Calculated properties

We ran rVV10 on a freestanding sheet of graphite (carbon) (space group P63/mmc, No. 194) (3 ML) and found that its WF is 4.33 eV. Measurements on C (graphene, P63/mmc) find a work function of 4.34 eV (monolayer, film). When the (110) surface of MoReS2Te2 (space group Imm2) (15.3 Å film) is calculated with PBE, the WF is 4.63 eV. When the (001) surface of NbPS (space group Immm) (5.9 Å film) is calculated with PBEsol, the WF is 5.03 eV. When a (001) surface slab of CuAl (~13 Å thick, indexed on the ordered crystal's axes) is calculated with PBE, the WF is 4.43 eV. When the (001) IrRu2 surface (space group C2/m, No. 12) (6.2-Å-thick slab) is calculated with vdW-DF-cx, the WF is 4.95 eV. When the (010) CrTiO4 surface (space group Cmmm, No. 65) (13.0-Å-thick slab) is calculated with WC, the WF is 6.03 eV. We ran vdW-DF-cx on the (101) HgCuZr4 surface (space group P4/mmm, No. 123) (12.4-Å-thick slab) and found that its WF is 2.76 eV. We ran r2SCAN on the (101) surface of RuNiSi4 (space group P4/mmm) (12.7 Å film) and found that its WF is 5.13 eV. When the (110) RuNi surface (space group P4/mmm, No. 123) (7.2-Å-thick slab) is calculated with r2SCAN, the WF is 4.98 eV. We ran PBEsol on the (100) surface of B11 ZrAg (space group P4/nmm) (8.6 Å film) and found that its WF is 3.53 eV. When a (10-10) surface slab of MoWGe2 (roughly 8 angstroms thick) is calculated with PBEsol, the WF is 4.48 eV. We ran PBE on the (001) rock salt scandium monoantimonide surface (space group Fm-3m, No. 225) (14.7-Å-thick slab) and found that its WF is 4.32 eV. When the (10-10) hexagonal close-packed zinc metal surface (9.2-Å-thick slab) is calculated with PBE, the WF is 4.24 eV. Measurements on Zn (hcp, P63/mmc) find a work function of 4.24 eV (polycrystal). When the (110) Zn3CuNi2 surface (space group P4/mmm, No. 123) (7.6-Å-thick slab) is calculated with BLYP, the WF is 4.25 eV. We ran PBEsol on the (110) Al2NiRh surface (space group P4/mmm, No. 123) (4.1-Å-thick slab) and found that its WF is 4.86 eV. When the (010) Ni2GeSi surface (space group P21/m, No. 11) (3.4-Å-thick slab) is calculated with PBE, the WF is 4.55 eV. When the (001) rock salt hafnium(III) nitride surface (space group Fm-3m, No. 225) (9.0-Å-thick slab) is calculated with r2SCAN, the WF is 2.15 eV. As measured, HfN (Fm-3m) has a work function of 3.7 eV. When the (001) surface of ZrSi2 (space group Cmcm) (11.0 Å film) is calculated with r2SCAN, the WF is 4.30 eV. Measurements on ZrSi2 (Cmcm) find a work function of 3.95 eV. When the (010) W2GeSi3 surface (space group Amm2, No. 38) (9.1-Å-thick slab) is calculated with rev-vdW-DF2, the WF is 4.62 eV. When a (110) film of NaTl (about 8 Å thick, with Pb for the outermost Na) is calculated with PBE, the WF is 3.75 eV. We ran PBEsol on the (10-10) vanadium aluminium carbide MAX phase surface (space group P63/mmc, No. 194) (5.0-Å-thick slab) and found that its WF is 4.33 eV. When a (100) surface slab of CdPtHf4 (t_film ≈ 12 Å, surface ∥ parent {001}_tet, Ta replacing the outermost Hf) is calculated with r2SCAN, the WF is 4.03 eV. We ran r2SCAN on the (110) surface of ScGaAl2P4 (space group P4/mmm) (5.2 Å film) and found that its WF is 4.76 eV. When the (110) Zn2PdAu surface (space group Fm-3m, No. 225) (6.6-Å-thick slab) is calculated with r2SCAN, the WF is 4.78 eV. We ran LDA on the (110) FeMnKAs2 surface (space group Cmme, No. 67) (7.3-Å-thick slab) and found that its WF is 3.75 eV. When the (010) HfTi2CN2 surface (space group Imm2, No. 44) (8.7-Å-thick slab) is calculated with PBE, the WF is 2.79 eV. We ran PBE on the (001) face of bismuth antimonide (BiSb) (space group P2/c, No. 13) (12.8-Å-thick slab) (remark: doubtful) and found that its WF is 4.04 eV. We ran PBEsol on the (110) Ti2CN surface (space group P4/mmm, No. 123) (4.2-Å-thick slab) and found that its WF is 3.34 eV. When the (001) surface of TaSi2 (space group I4/mmm) (16.3 Å film) is calculated with BLYP, the WF is 3.79 eV. In the lab, TaSi2 (P6222) shows a work function of 4.71 eV (298 K). We ran PBE+D3 on the (0001) dhcp aluminium surface (6.9-Å-thick slab) and found that its WF is 3.90 eV. In the lab, Al (Fm-3m) shows a work function of 4.2 eV (approximate). When a (001) film of Ni2Cu3 (about 13 Å thick ({110} on the underlying cubic axes), with Pt for the outermost Ni) is calculated with PW91, the WF is 5.33 eV. We ran PBE on a (111) film of AuGa2 (about 7 Å thick) and found that its WF is 4.06 eV.